Crystal & Symmetry & System & Theory & Remark & Result & lab value \\
\hline
ordered NbZr0.5Ti0.5S2Se2 & C2/m, no. 12 & - & r2SCAN+D3(BJ) & - & mean distance from the Nb site to its 6 nearest neighbours 2.520 Å & - \\
Sr2PdAlGa2 & P-6m2 & - & vdW-DF2 & - & density of states within about 0.4 eV of the Fermi level 0.636 states/eV per atom; energy of mixing from Sr2PdGa3 and Sr2PdAl3 in the P-6m2 structure 3.084 meV/atom & - \\
zinc-blende indium antimonide & F-43m, no. 216 & - & HSE06 & doubtful: the gap is so narrow that the bands may be crossed or inverted & calculated smallest direct gap 0.106 eV & band gap 0.18 eV (zincblende, 298 K) \\
BaTeBr & Immm, no. 71 & - & PBEsol & - & energy of formation -1.78 eV per atom & - \\
Al2In3P4Sb & R3m & - & PBEsol & - & energy of formation -0.24 eV per atom & - \\
HfSe2 (hafnium diselenide) & P21/c, no. 14 & - & PBEsol & doubtful & static permittivity 26.4 & HfSe2 (CdI2 type, P-3m1): static permittivity 38.2 (in the basal plane, 298 K, from oscillator fit to reflectance, infrared reflectance) \\
CaTe (calcium telluride) & P63/mmc, no. 194 & - & r2SCAN & - & lattice constant a 4.460 Å; lattice constant c 7.649 Å; density 4.226 g/cm³; mean distance to the nearest neighbour 3.207 Å; shortest distance from Te to its first shell of neighbours 3.207 Å; longest distance from Te to its first shell of neighbours 3.207 Å & CaTe (B1, Fm-3m): density 4.33 g/cm³ \\
brookite titanium dioxide & Pbca, no. 61 & +1.6% axial strain along [001] at fixed cross-section & r2SCAN & - & energy relative to the unstrained cell 2.620 meV/atom; uniaxial stress, positive in tension 4.837 GPa & - \\
In2Ga4AsP3Sb2 & C2 & - & PBEsol & - & energy of formation -0.19 eV per atom & - \\
CdHg2ZnTe4 & P3m1 & - & LDA & without LO-TO splitting & top optical phonon 184 cm⁻¹ & - \\
WPd2 & Immm & - & r2SCAN & - & density of states within about 0.2 eV of the Fermi level 0.539 states/eV per atom; mean Fermi velocity 5.222 10⁵ m/s; shear modulus (Hill average) 113.2 GPa; Young's modulus (Hill average) 296.9 GPa; Poisson's ratio (Hill average) 0.311; longitudinal speed of sound in a polycrystal 5.295 km/s & - \\
Sc2NiAs & Amm2 & -1% biaxial strain in the (001) plane & r2SCAN & - & volume 17.4 Å³ per atom & - \\
Ti3Cu & I4/mmm, no. 139 & - & OFR2 & - & energy of formation 0.03 eV per atom & - \\
chalcopyrite copper gallium sulfide & - & +1.5% biaxial strain parallel to (001) & r2SCAN0 & - & calculated band gap 3.06 eV & CuGaS2 (I-42d): band gap 2.53 eV (with an exciton binding energy of 29 meV added, extrapolated to 0 K, by photoluminescence, on a single crystal) \\
InGa2AlO6 & R-3 & - & HSE06+BSE & - & refractive index at 589 nm with excitons 1.998 & - \\
La2Rh4ZnGe3 & P-4m2, no. 115 & - & TPSS & - & density of states within about 0.2 eV of the Fermi level 0.678 states/eV per atom & - \\
Mg3Mn2HgSe6 & P3m1 & - & HSE06 & not the ground state & calculated band gap 1.55 eV & - \\
HgSc4As4Se & R3m, no. 160 & - & r2SCAN & - & lowest optical phonon at the zone centre (negative if imaginary) 12.81 cm⁻¹ & - \\
LaYCu2O6 & R32 & - & HSEsol & - & calculated band gap 0.00 eV & - \\
Rh2MnAl & P4/mmm, no. 123 & - & r2SCAN & - & net moment 1.09 μB per atom & - \\
Sn7Se5Te2 & R-3m, no. 166 & +4.5% shear deformation between [11-20] and [0001] & r2SCAN & - & energy relative to the unstrained cell 8.401 meV/atom; shear stress 2.087 GPa & - \\
CoC2N2S2 & C2/m, no. 12 & P = 2 GPa & r2SCAN+rVV10 & - & calculated band gap 0.69 eV & CoC2N2S2 (C2/m) at ambient pressure: band gap 3.2 eV (powder, diffuse reflectance) \\
NbMoSi2 & P3m1, no. 156 & - & PBEsol & - & density 6.684 g/cm³; mean distance to the nearest neighbour 2.552 Å; lattice constant a 3.078 Å; lattice constant c 14.84 Å; mean distance from the Si site to its 6 nearest neighbours 2.570 Å & - \\
ordered Cd0.4Zn0.6S0.4Te0.6 & R3m, no. 160 & - & r2SCAN+D4 & - & hole mass (harmonic mean over directions) 0.297 m_e & - \\
gahnite (zinc aluminate) & - & uniaxial [111] strain of -2.25% & DD-PBE0 & - & calculated smallest direct gap 7.321 eV & - \\
NbMoSi4C6 & Pmm2, no. 25 & - & MS1 & - & density of states within about 0.4 eV of the Fermi level 0.268 states/eV per atom & - \\
VAsO5 & P4/nmm & - & evGW0@r2SCAN & - & calculated band gap 4.38 eV & - \\
ordered SnS0.5Se0.5 & C2/m, no. 12 & - & PBEsol & - & highest zone-centre vibration of the computed cell 194.2 cm⁻¹ & - \\
Au4Ag3 & I4/mmm, no. 139 & - & EAM (force field) & - & volume 16.9 Å³ per atom & - \\
Zn3S2Te & P3m1, no. 156 & - & r2SCAN & without LO-TO splitting & top optical phonon 331 cm⁻¹ & - \\
ZrWSi & Ima2, no. 46 & - & PET-MAD-S 1.6 (machine-learned potential) & - & bulk modulus 175 GPa & - \\
LaRu2B2 & Fddd, no. 70 & - & SevenNet-l3i5 (machine-learned potential) & - & shear modulus (Hill average) 28.93 GPa; Young's modulus (Hill average) 82.09 GPa; Poisson's ratio (Hill average) 0.419; longitudinal speed of sound in a polycrystal 5.130 km/s; transverse speed of sound in a polycrystal 1.917 km/s; elastic Debye temperature 260.9 K & LaRu2B2 (LaRu2B2-type orthorhombic, F222): Debye temperature 343 K (ceramic, calorimetric, heat capacity) \\